First-principles data

a study of an altermagnet's splitting in HSE06 (with r2SCAN's k-mesh correction) gives β-copper(II) orthovanadate (remark: from a coarse k-mesh) an average altermagnetic splitting ⟨ΔE⟩ from HSE06 of 0.037 eV.

r2SCAN+rVV10 predicts that PdBr2 (palladium bromide) [Pnnm, #58] has a ρ of 5.59 g/cc, an energy relative to the most stable decomposition products of 30 meV/atom and a cohesion energy of 2.84 eV/atom. As measured, PdBr2 (P21/c) has a cohesive energy of 2.47 eV per atom (heats of formation). As measured, PdBr2 (monoclinic, P21/c) has a density of 5.173 g/cm³ (289 K).

DFT (r2SCAN) predicts that NiYb2Si [Amm2, #38] has a heat of formation of -0.5 eV/atom.

DFT (r2SCAN) predicts that BAsO3 [P2_13, #198] has a magnetic moment per atom of 0.0 μB/atom.

DFT (r2SCAN) predicts that CuYTeSe [P3m1, #156] has a magnetic moment per atom of 0.0 μB/atom.

r2SCAN+rVV10 gives AgTe2Br [P21/c] a volume per atom of 31 Å3/atom.

DFT-PBE predicts that Hf2LuKO6 [Pmc2_1, #26] has a volume per atom of 13 Å3/atom.

hybrid DFT (HSE06) predicts that CuBS2 [I-42d] has a computed E_gap of 2.8 eV. Measurements on CuBS2 (I-42d) find a band gap of 3.61 eV (powder, UV-Vis diffuse reflectance).